Calculated properties

Within r²SCAN, MoHfCN (P31m, No. 157) is found to have a theoretical bandgap energy of 0.00 eV. RbC (P-62m, No. 189) was studied in DD-PBE0, where its theoretical bandgap energy equals 6.48 eV. CdCu2GeSe3S (P1, No. 1) was studied in PBEsol, where its shear sound speed (polycrystalline) equals 2.136 km s⁻¹ and its Debye characteristic temperature from elastic data equals 255.3 K. Within PBEsol, B4AlSb3As2 (Imm2, No. 44) is found to have a mean atomic volume of 17.6 Å³/atom. CrCuSe2 (R3m, No. 160) was studied in PBEsol, where its E_form equals -0.32 eV/atom. In4Sn (C2/m) (+1.5% biaxial strain in the (001) plane, other dimensions held) was studied in r²SCAN (remark: doubtful), where its longest In–X distance (X = first-shell neighbor) equals 3.762 Å. Within r2SCAN+D3(BJ), SnGaAlI6 (R3, No. 146) (+1% strain along the [1-100] axis, no transverse cell relaxation) (remark: without LO-TO splitting) is found to have a highest Γ-point phonon frequency of 374 1/cm. B2 RuAl (Pm-3m) was studied in r²SCAN, where its bulk modulus B equals 223 GPa. When it is measured, the bulk modulus is 208 GPa (polycrystal, experimental column of Table 8). rhombohedral Sb2Te3 (R-3m, No. 166) was studied in HISS+SOC (remark: doubtful: the gap is so narrow that the bands may be crossed or inverted), where its theoretical bandgap energy equals 0.02 eV. Experimentally, it has a band gap of 0.3 eV (tetradymite, 298 K). Within HSE06, Cu2ScGdO2Te2 (P4mm, No. 99) is found to have a theoretical bandgap energy of 1.16 eV. ZnCd2CaO4 (Imma, No. 74) was studied in MACE-MPA-0 (machine-learned potential), where its E_form equals -1.68 eV/atom. Within r2SCAN+rVV10, IrTa (Cmcm, No. 63) is found to have a mean atomic volume of 16.2 Å³/atom. In experiments on IrTa (Pmma), the volume is 15.47 Å³/atom (diffraction).